## AlSb (F-43m), +3% uniaxial strain along [110]
SevenNet-0 (machine-learned potential) results
mean atomic volume: 30.5 Å³/atom
experiment: unstrained AlSb (F-43m): volume 28.86 Å³/atom (diffraction)

## anatase (TiO2)
GW (G0W0 from PBE) results
calculated band gap E_g: 3.58 eV
experiment: band gap 3.2 eV (anatase)

## cubic Laves phase LaAl2
PBEsol results
electron-phonon coupling strength λ: 0.641
electronic MFP λ_e (T = 300 K): 3.994 nm

## MoSi2-type HfPd2
PET-OMAD-S (machine-learned potential) results
VRH shear modulus G: 49.01 GPa
E_VRH: 133.7 GPa
second-order elastic constant C11: 195.3 GPa
second-order elastic constant C12: 168.2 GPa
second-order elastic constant C13: 124.6 GPa
second-order elastic constant C33: 251.6 GPa

## MgGeN2 (R-3m)
PBE results
remark: without LO-TO splitting
highest-frequency Γ mode without LO–TO splitting: 652 cm⁻¹

## B1 SrTe, -1% uniaxial strain along [001]
PW91 results
calculated band gap E_g: 1.78 eV
experiment: unstrained SrTe (Fm-3m): smallest direct gap 3.6 eV (optical spectroscopy)

## AlZrC2 (R-3m)
PBE results
electronic density of states near the Fermi level (within about 0.2 eV): 0.590 states/eV per atom
mean magnitude of the group velocity on the Fermi surface: 4.374 10⁵ m/s

## C1 Hf1 N1 Zr1 (P3m1)
PBEsol results
remark: without LO-TO splitting
highest-frequency Γ mode without LO–TO splitting: 699 cm⁻¹